Calculated properties

- moissanite-6H (silicon carbide), (0001) plane strained biaxially by -1%: PBEsol a-axis lattice constant 3.050 Å, c-axis length 15.15 Å, ρ 3.274 g/cc, average nearest-neighbor distance ⟨d<sub>NN</sub>⟩ 1.872 Å, min. Si–1NN distance 1.871 Å, maximum distance from Si to its first-shell neighbors 1.892 Å [measured: unstrained SiC (α (6H), P63mc): density 3.2 g/cm³; unstrained SiC (α, hexagonal, P63mc): a = 3.08, c = 15.11 Å (300 K)]
- CaNiH3 [Pm-3m]: PBEsol a-axis lattice constant 3.479 Å, ρ 4.014 g/cc, average nearest-neighbor distance ⟨d<sub>NN</sub>⟩ 1.884 Å [measured: a = 3.551 Å (diffraction)]
- breithauptite (nickel antimonide) [P6<sub>3</sub>/mmc, no. 194], initially P63/mmc: r²SCAN a-axis lattice constant 3.926 Å, c-axis length 5.130 Å, ρ 8.752 g/cc, average nearest-neighbor distance ⟨d<sub>NN</sub>⟩ 2.585 Å, shortest Ni–X distance (X any atom) 2.565 Å [measured: a = 3.93, c = 5.12 Å (NiAs type), density 8.74 g/cm³ (hexagonal, 298 K)]
- SnGeO4 [Cmmm], +0.5% biaxial strain in the (001) plane: PBEsol a-axis lattice constant 6.483 Å, lattice parameter b 6.595 Å, c-axis length 3.050 Å, ρ 6.504 g/cc, average nearest-neighbor distance ⟨d<sub>NN</sub>⟩ 1.934 Å, min. O–1NN distance 1.893 Å
- orthorhombic NbVO<sub>4</sub> [Pmn2<sub>1</sub>, no. 31], uniaxially strained by +1.5% along [010]: PBEsol a-axis lattice constant 2.974 Å, lattice parameter b 9.507 Å, c-axis length 4.631 Å, ρ 5.272 g/cc, average nearest-neighbor distance ⟨d<sub>NN</sub>⟩ 1.919 Å, min. Nb–1NN distance 1.865 Å
- orthorhombic Hg<sub>2</sub>NiOF<sub>4</sub> [Cmc2<sub>1</sub>, no. 36]: PBE+U a-axis lattice constant 4.522 Å, lattice parameter b 11.20 Å, c-axis length 10.98 Å
- rhombohedral NaLiAs<sub>2</sub>F<sub>12</sub> [R-3m, no. 166], at a pressure of 3 GPa: PBE a-axis lattice constant 5.373 Å, c-axis length 27.36 Å, ρ 2.969 g/cc, average nearest-neighbor distance ⟨d<sub>NN</sub>⟩ 1.802 Å, min. F–1NN distance 1.759 Å, maximum distance from F to its first-shell neighbors 1.762 Å
- BaSrTi2O6 [Amm2], -1.5% biaxial strain in the (001) plane: PBE a-axis lattice constant 3.897 Å, lattice parameter b 7.796 Å, c-axis length 8.675 Å, ρ 5.251 g/cc, average nearest-neighbor distance ⟨d<sub>NN</sub>⟩ 2.043 Å, min. Ba–1NN distance 2.723 Å
- tetragonal NbAs (niobium arsenide) [I4<sub>1</sub>md, no. 109], (110) plane strained biaxially by -2%: PBEsol a-axis lattice constant 3.420 Å, c-axis length 11.36 Å, ρ 8.390 g/cc, average nearest-neighbor distance ⟨d<sub>NN</sub>⟩ 2.554 Å, min. Nb–1NN distance 2.554 Å, maximum distance from Nb to its first-shell neighbors 2.618 Å [measured: unstrained NbAs (I41md): a = 3.453, c = 11.672 Å; unstrained NbAs (tetragonal, I41md): density 7.93 g/cm³]
- AgBiPI [R3m]: PBE+D3(BJ) a-axis lattice constant 4.081 Å, c-axis length 21.66 Å, ρ 7.571 g/cc, average nearest-neighbor distance ⟨d<sub>NN</sub>⟩ 2.814 Å
- CaPtGa [Pnma], +2% uniaxial strain along [100]: r²SCAN a-axis lattice constant 7.235 Å, lattice parameter b 4.396 Å, c-axis length 7.527 Å, ρ 8.460 g/cc, average nearest-neighbor distance ⟨d<sub>NN</sub>⟩ 2.726 Å, min. Pt–1NN distance 2.590 Å [measured: CaPtGa (Pnma): a = 7.184, b = 4.429, c = 7.595 Å (diffraction, on the paper's own axes)]
- trigonal WMo<sub>3</sub>N<sub>4</sub> [P-3m1, no. 164], (0001) plane strained biaxially by -1%: PBE a-axis lattice constant 2.829 Å, c-axis length 11.53 Å, ρ 10.97 g/cc, average nearest-neighbor distance ⟨d<sub>NN</sub>⟩ 2.161 Å, min. N–1NN distance 2.140 Å, maximum distance from N to its first-shell neighbors 2.208 Å
- hexagonal Tm<sub>3</sub>Mn<sub>8</sub>In [P6<sub>3</sub>/mmc, no. 194]: PBE a-axis lattice constant 5.287 Å, c-axis length 16.54 Å
- monoclinic MgZrTa<sub>2</sub>O<sub>8</sub> [Cm, no. 8], (001) plane strained biaxially by +2%: PBE a-axis lattice constant 16.23 Å, lattice parameter b 3.813 Å, c-axis length 5.194 Å, ρ 6.258 g/cc, average nearest-neighbor distance ⟨d<sub>NN</sub>⟩ 1.961 Å, min. Mg–1NN distance 2.065 Å
- tetragonal BaSrZr<sub>2</sub>O<sub>6</sub> [P4/mmm, no. 123], (001) plane strained biaxially by +2.4%: r²SCAN a-axis lattice constant 4.279 Å, c-axis length 8.265 Å, ρ 5.525 g/cc, average nearest-neighbor distance ⟨d<sub>NN</sub>⟩ 2.272 Å, min. Sr–1NN distance 2.940 Å, maximum distance from Sr to its first-shell neighbors 3.025 Å
- hexagonal GeSiO<sub>4</sub> [P6<sub>3</sub>mc, no. 186], at a pressure of 20 GPa: PBEsol a-axis lattice constant 5.270 Å, c-axis length 8.593 Å, ρ 2.646 g/cc, average nearest-neighbor distance ⟨d<sub>NN</sub>⟩ 1.576 Å, min. Ge–1NN distance 1.668 Å, maximum distance from Ge to its first-shell neighbors 1.668 Å
- litharge (lead monoxide), (001) plane strained biaxially by +0.75%: rev-vdW-DF2 a-axis lattice constant 4.063 Å, c-axis length 4.978 Å, ρ 9.021 g/cc, average nearest-neighbor distance ⟨d<sub>NN</sub>⟩ 2.348 Å, min. Pb–1NN distance 2.348 Å, maximum distance from Pb to its first-shell neighbors 2.348 Å [measured: unstrained PbO (P4/nmm): a = 3.967, c = 4.994 Å (30 K, diffraction); unstrained PbO (litharge (tetragonal), P4/nmm): density 9.35 g/cm³]
- tetragonal Sr<sub>2</sub>NbZrO<sub>6</sub> [P4/mmm, no. 123], at a pressure of 10 GPa: PBEsol a-axis lattice constant 3.997 Å, c-axis length 8.011 Å, ρ 5.908 g/cc, average nearest-neighbor distance ⟨d<sub>NN</sub>⟩ 2.154 Å, min. O–1NN distance 1.965 Å, maximum distance from O to its first-shell neighbors 2.040 Å
- SSeSn4Te2 [No. 6], biaxially strained by +0.8% in the (001) plane: r²SCAN a-axis lattice constant 6.550 Å, lattice parameter b 4.225 Å, c-axis length 8.875 Å, ρ 5.686 g/cc, average nearest-neighbor distance ⟨d<sub>NN</sub>⟩ 2.775 Å, min. Te–1NN distance 2.965 Å
- hexagonal CaCdIn<sub>10</sub> [P6/mmm, no. 191]: PBE a-axis lattice constant 6.116 Å, c-axis length 11.13 Å, ρ 5.990 g/cc, average nearest-neighbor distance ⟨d<sub>NN</sub>⟩ 3.216 Å
- Ge5Si [P3m1], +1% biaxial strain in the (0001) plane: PBEsol a-axis lattice constant 4.031 Å, c-axis length 9.722 Å, ρ 4.749 g/cc, average nearest-neighbor distance ⟨d<sub>NN</sub>⟩ 2.441 Å, min. Si–1NN distance 2.407 Å, maximum distance from Si to its first-shell neighbors 2.447 Å
- rhombohedral TaCuAl<sub>10</sub> [R-3, no. 148], uniaxially strained by -2% along [0001]: PBEsol a-axis lattice constant 5.015 Å, c-axis length 25.81 Å, ρ 4.556 g/cc, average nearest-neighbor distance ⟨d<sub>NN</sub>⟩ 2.689 Å, min. Ta–1NN distance 2.740 Å, maximum distance from Ta to its first-shell neighbors 2.896 Å
- C11b Hf<sub>2</sub>Cu: r²SCAN a-axis lattice constant 3.155 Å, c-axis length 11.17 Å, ρ 12.56 g/cc, average nearest-neighbor distance ⟨d<sub>NN</sub>⟩ 2.832 Å [measured: a = 3.17, c = 11.133 Å (diffraction)]
- orthorhombic CsLaAl<sub>2</sub>Ge<sub>2</sub> [Pmm2, no. 25]: PBE a-axis lattice constant 4.343 Å, lattice parameter b 5.026 Å, c-axis length 7.674 Å, ρ 4.669 g/cc, average nearest-neighbor distance ⟨d<sub>NN</sub>⟩ 2.817 Å